formula	space group	case	method	result	measured
cubic Sr₃PCl₃	Pm3̄m	-	PBEsol	calculated Eg (direct) 1.478 eV	-
SrCaYAgSe4	P2/m	-	r²SCAN	calculated Eg (direct) 1.718 eV	-
rhombohedral La₂SH₄	R3̄m	lattice fixed to that of Ac₂SH₄	LDA	calculated Eg (direct) 1.775 eV	-
LiBa4CuC2O10	I-42m	-0.75% uniaxial strain along [100]	M06-2X	calculated Eg (direct) 6.556 eV	-
In2Al3P5	R3m	-	r2SCANh+SOC	calculated Eg (direct) 2.742 eV	-
rhombohedral ScSbO₃	R3m	lattice fixed to that of InSbO₃	PBEsol	calculated Eg (direct) 3.590 eV	-
rhombohedral Ga₄Al₃PAs₆	R3m	uniaxially strained by -1.5% along [0001]	PBEsol	calculated Eg (direct) 0.861 eV	-
cubic RhBiSe	P2₁3	-	HSE06	calculated Eg (direct) 1.042 eV	-
trigonal HfZrPtSe₆	P3m1	(0001) plane strained biaxially by +1%, remaining dimensions unchanged	r2SCAN+SOC	calculated Eg (direct) 0.947 eV	-
monoclinic K₂HgPbO₄	P2/m	-	HSE06	calculated Eg (direct) 1.491 eV	-
tetragonal LaLuCu₂O₂Te₂	P4mm	-	DD-PBE0	calculated Eg (direct) 1.968 eV	-
gamma-GaSe	R3m	ε = +2% along [11̄00], all other strain components zero	DD-r2SCANH	calculated Eg (direct) 1.983 eV	unstrained GaSe (R3m): band gap 2.0 eV
monoclinic Li₃TaO₄	C2/m	ε_biax = -2% in the (001) plane	LDA	calculated Eg (direct) 2.345 eV	unstrained Li3TaO4 (alloy, Fm-3m): smallest direct gap 4.95 eV (diffuse reflectance)
triclinic HgGaI₄	P1̄	-	HSE06+D3(BJ)	calculated Eg (direct) 2.922 eV; Voigt–Reuss–Hill shear modulus 7.88 GPa; polycrystalline Young's modulus (Hill) 19.73 GPa; Poisson's ratio (Voigt–Reuss–Hill average) 0.252	-
tetragonal ordered KBr₀.₂I₀.₈	I4/mmm	-	rSCAN	calculated Eg (direct) 4.434 eV	-
orthorhombic Al₆As₅Sb	Pmm2	-	TASK	calculated Eg (direct) 1.773 eV	-
trigonal K₂PdC₂	P3̄m1	-	PBEsol	calculated Eg (direct) 1.383 eV	smallest direct gap 2.55 eV (powder, diffuse reflectance)
rhombohedral ordered In₀.₃₇₅Ga₀.₆₂₅P₀.₂₅As₀.₇₅	R3m	ε_biax = +0.8% in the (0001) plane	CAM-B3LYP	calculated Eg (direct) 2.881 eV; strain energy Es 1.557 meV per atom; average in-plane normal stress (+ tensile, − compressive) 1.274 GPa	-
monoclinic YScAu₂O₆	P2/m	-	HISS+SOC	calculated Eg (direct) 2.654 eV	-
monoclinic CdBi₂Te₂Se₂	C2	-	HSE12	calculated Eg (direct) 1.380 eV	-
BaPBiO6	P312	-	PBEsol	calculated Eg (direct) 1.588 eV	-
rhombohedral KClF₂	R3̄m	-	PBEsol	calculated Eg (direct) 3.317 eV	-
cubic MgS₂	Pa3̄	-	r2SCAN+D3(BJ)	calculated Eg (direct) 2.963 eV	-
trigonal InGa₂Al₃As₆	P3m1	-	HSE06	calculated Eg (direct) 1.364 eV	-
trigonal RbLiGeF₆	P312	+2.4% shear, axes [0001] and [11̄00]	HSE06	calculated Eg (direct) 8.758 eV	-
trigonal ordered CdS₀.₅Te₀.₅	P3m1	-	PBE0	calculated Eg (direct) 1.567 eV	-
GeSe	R-3m	-	HSEsol+SOC	calculated Eg (direct) 0.343 eV	GeSe (orthorhombic layered, Pnma): smallest direct gap 1.21 eV (300 K, photoreflectance)
InAl3AsP3	Amm2	-	PBEsol+SOC	calculated Eg (direct) 1.023 eV	-
trigonal LaPtAsO₆	P312	lattice fixed to that of LaPtSbO₆	OFR2	calculated Eg (direct) 2.167 eV	-
wurtzite CdSe	P6₃mc	at p = 1 GPa	DD-RSH-CAM	calculated Eg (direct) 1.766 eV	CdSe (α, P63mc) at ambient pressure: band gap 1.74 eV (298 K)
trigonal ordered HfS₀.₆SeTe₀.₄	P3m1	(0001) plane strained biaxially by +4.5%, remaining dimensions unchanged	SCAN	calculated Eg (direct) 0.414 eV	-
tetragonal Ag₂ZnSnTe₄	I4̄	ε_biax = +2.25% in the (001) plane	evGW0@r2SCAN	calculated Eg (direct) 0.771 eV	-